Computed values

When Zn2SSe [P3m1] (-0.5% biaxial strain in the (0001) plane) is calculated with OFR2, the strain energy E_s is 0.867 meV atom⁻¹ and the avg. in-plane stress (+ = tension) is -0.764 GPa.

When Ir3Si [P4/mmm, No. 123] is calculated with DFT-HSE06, the frequency of the lowest Γ-point optical mode (negative values denote imaginary frequencies) is 35.86 cm⁻¹.

When LaScNi4In2 [P-6m2, No. 187] is calculated with DFT (LDA), the enthalpy of formation is -0.4 eV atom⁻¹.

We ran HSE06+D3(BJ) on AgHSe [Aem2] (remark: doubtful: it relaxed to a cell whose proportions differ from the given one's by over 8%) and found that its calculated band-gap energy is 1.8 eV.

We ran DFT-PBEsol on Zr2Co2Ag [Immm, No. 71] (biaxial ε_∥ = +0.75%, (001) plane) (remark: without LO-TO splitting) and found that its highest optical phonon frequency at Γ is 278 cm⁻¹.

When Al6As5Sb [C222, No. 21] (at p = 2 GPa) is calculated with GFN1-xTB (tight binding), the volume per atom is 22 Å³ per atom.

We ran DFT (LDA) on SiCl3 [R-3, No. 148] (at p = 6 GPa) and found that its frequency of the lowest Γ-point optical mode (negative values denote imaginary frequencies) is 68.48 cm⁻¹.

We ran HISS on Pt3Ag5 [R-3m, No. 166] and found that its calculated band-gap energy is 0.0 eV.

We ran PBEsol on HSE06 bands+SOC on tetragonal silicon(IV) sulfide and found that its directionally averaged electron mobility at 300 K is 131.2 cm² V⁻¹ s⁻¹, its 300 K electron mobility parallel to the basal plane is 119.1 cm² V⁻¹ s⁻¹, its c-axis component of the electron mobility tensor at 300 K is 155.2 cm² V⁻¹ s⁻¹, its electron mobility μ_e in the loading direction at T = 300 K is 155.2 cm² V⁻¹ s⁻¹, its electron mobility μ_e at 300 K averaged over directions normal to the stress axis is 119.1 cm² V⁻¹ s⁻¹ and its Tr(μ_h)/3 at T = 300 K is 23.11 cm² V⁻¹ s⁻¹.

We ran r2SCAN-L on Rh2CuAl [Fm-3m, No. 225] and found that its volume per atom is 13 Å³ per atom.

We ran WC on CoV [Pm-3m, No. 221] and found that its calculated band-gap energy is 0.0 eV.

When LaMgAsO [P4/nmm] is calculated with DFT-PBEsol, the frequency of the lowest Γ-point optical mode (negative values denote imaginary frequencies) is 61.19 cm⁻¹.

When LaRhAu2 [I4/mmm, No. 139] is calculated with DFT (LDA), the electronic DOS in a window of about ±0.2 eV centered on the Fermi energy is 0.195 states/eV per atom and the average electron speed at the Fermi level is 6.546 10⁵ m/s.

We ran DFT-PBEsol on RuGa2 [Fddd, No. 70] (remark: doubtful: the gap is so narrow that the bands may be crossed or inverted) and found that its calculated minimum direct band gap is 0.974 eV.

We ran DFT-r2SCAN on Zr7Cr [Cmmm, No. 65] and found that its volume per atom is 22 Å³ per atom.

We ran DFT-r2SCAN on caesium iodide [P63/mmc, No. 194] (remark: without LO-TO splitting) and found that its highest optical phonon frequency at Γ is 68 cm⁻¹. In experiments on CsI (Pm-3m), the highest zone-centre phonon is 63.7 cm⁻¹ (give or take 1.7).

We ran DFT-HSE06 on Cu3Ag3O2 [P1, No. 1] and found that its volume per atom is 13 Å³ per atom.

We ran SevenNet-0 (machine-learned potential) on Ti2NbRuAl4 [Pmmm, No. 47] (remark: doubtful: it relaxed to a cell whose proportions differ from the given one's by over 8%) and found that its enthalpy of formation is -0.5 eV atom⁻¹.

We ran DFT-PBEsol on PbRhCl6 [R-3m] (on the lattice of BaRhCl6) and found that its mean NN distance is 2.412 Å and its mean distance between the lead site and the 12 closest atoms is 3.310 Å.

We ran DFT-HSE06 on Ba2CaZn3O3S3 [R3] (-1.5% biaxial strain in the (0001) plane) and found that its calculated minimum direct band gap is 3.793 eV.

When CsKH2 [R3m] is calculated with DFT-PBEsol, the enthalpy of formation is -0.2 eV atom⁻¹.

We ran DFT-r2SCAN on wolframite-type MgWO4 [P2/c] (+1.6% biaxial strain in the (001) plane, other dimensions held) and found that its mean NN distance is 1.879 Å, its shortest Mg–X distance (X in the first shell) is 2.082 Å and its d_max from Mg to its first coordination shell is 2.218 Å.

When Ga4As2BiP [I-4, No. 82] (biaxial ε_∥ = +1.6%, (110) plane) is calculated with DFT-r2SCAN, the strain perpendicular to the (110) plane is -0.768 %.

When MgHfCuZn [Imm2] is calculated with DFT-PBEsol, the electronic DOS in a window of about ±0.4 eV centered on the Fermi energy is 0.366 states/eV per atom.